Computed values

formula; symmetry; system; theory; remark; result; measured
YThAs2; R-3m; -; r2SCAN with the coupling to phonons; -; electronic specific heat coefficient γ calculated with r2SCAN 4.39 mJ/(mol K²); -
ABW-type LiZnAsO4·H2O; -; -; r2SCANh; -; average volume per atom 11.5 Å³/atom; volume 11.63 Å³/atom (293 K, diffraction)
Cu2InAlTe4; I-4; -; r2SCAN; -; bulk modulus 52 GPa; -
Cs2MnTe2; Ibam; -; Boltzmann equation in r2SCAN+rVV10; without scattering by spins; "max-to-min anisotropy ratio of the phonon thermal conductivity at 300 K from r²SCAN BTE calculations 2.56; κ_lat along the lowest-conductivity axis (T = 300 K, BTE, r²SCAN) 0.45 W/(m·K); average lattice thermal conductivity at 300 K (r2SCAN+rVV10) 0.712 W/(m·K)"; -
LiCaAs(210) surface; Pnma; -; r2SCAN+rVV10; -; IP 4.29 eV; -
Cu2GaAlSe4; I-4; -; r2SCAN+rVV10; -; "modulus of rigidity (G) 32 GPa; Young's modulus (Y) 83 GPa"; -
Si2BP; I-42d; -; r2SCAN; -; "r2SCAN-BTE κ_l ∥ a at 300 K 161.73 W/(m·K); b-axis κ_l at T = 300 K obtained by solving the BTE with the r²SCAN functional 161.73 W/(m·K); κ_L along c at 300 K (r2SCAN-BTE) 164.71 W/(m·K); mean free path above which phonons carry half of the heat at 300 K (Boltzmann transport, r²SCAN) 463.2 nm; isotope-pure κ_ph at T = 300 K, averaged over directions (BTE, r2SCAN) 173.47 W/(m·K); Γ_4ph/Γ_total of heat-carrying phonons at 300 K (r2SCAN, BTE) 3.9 %"; -
Mg3Pd; P63/mmc; -; r2SCAN; -; E_form -0.39 eV atom⁻¹; -
NbCoSn; F-43m; -; r2SCAN; -; bulk modulus 169 GPa; -
Ru5Rh4; I4/mmm; -; r2SCAN+rVV10; -; E_form 0.04 eV atom⁻¹; -
Cu2FeO4; Imma; -; r2SCAN+U; -; "phonon mean free path at 50% cumulative lattice thermal conductivity at 300 K (BTE, r2SCAN+U) 65.8 nm; Γ_4ph/Γ_total of heat-carrying phonons at 300 K (r2SCAN+U, BTE) 9.0 %"; -
ZrGeO3; R-3; -; Boltzmann equation in r2SCAN+rVV10; -; "proportion of κ_L due to wave-like phonon tunnelling at 300 K (Boltzmann equation, r2SCAN) 4.84 %; max-to-min anisotropy ratio of the phonon thermal conductivity at 300 K from r²SCAN BTE calculations 3.88; κ_lat along the lowest-conductivity axis (T = 300 K, BTE, r²SCAN) 2.19 W/(m·K); average relative linewidth ⟨Γ/ω⟩ at 300 K from the r2SCAN phonon Boltzmann equation 3.58 %; average κ_L at 300 K (BTE, r2SCAN) 6.38 W/(m·K)"; -
ZrSeS; P3m1; -; rev-vdW-DF2; -; average volume per atom 23.8 Å³/atom; -
Ba(N3)2; P21/m; -; HSE06 with spin-orbit coupling; -; "E_g,dir − E_g (HSE06+SOC) 0.00 eV; HSE06 band gap reduction due to spin-orbit coupling 0.00 eV"; -
MgSb2Se4; R-3m; -; r2SCAN+rVV10; -; E_form -0.60 eV atom⁻¹; -
LaPtGe; I41md; (101) surface; r2SCAN; -; surface energy per unit area 1.24 J/m2; -
Fe3Co4Si; I4/mmm; (100) surface; r2SCAN; -; surface energy per unit area 2.48 J/m2; -
Na2Ga2GeS6; Fdd2; -; r2SCAN; -; "crystallographic density D_x 2.86 g/cm³; energy relative to competing phases -28 meV/atom; E_coh 3.63 eV atom⁻¹"; density 2.944 g/cm³ (orthorhombic, calculated from X-ray cell)
ZnSc2O2; I4/mmm; -; r2SCAN; -; E_form -2.48 eV atom⁻¹; -
GeSeS; P21/c; -; HSE06; -; theoretical VBM–CBM gap 2.61 eV; -
BeGeAs2; I-42d; -; an optimally tuned hybrid (PBE-based); -; "SR exact-exchange weight from optimal tuning 25.6 %; spatial spread of the Wannier orbital on which the hybrid functional is tuned 2.98 Å²"; -
ZrBi2; I4/mmm; -; r2SCAN+rVV10; -; bulk modulus 80 GPa; -
WFeB; Pnma; -; r2SCAN+DMFT at 600 K with a fixed double counting, paramagnetic, from the conductivity under 0.5 eV; -; ħω_p (DMFT, σ(ω) integrated from 0 to 0.5 eV) 4.36 eV; -
Sc5S6; C2/m; -; r2SCAN, from the optical spectrum; -; plasma frequency of the conduction electrons 4.22 eV; -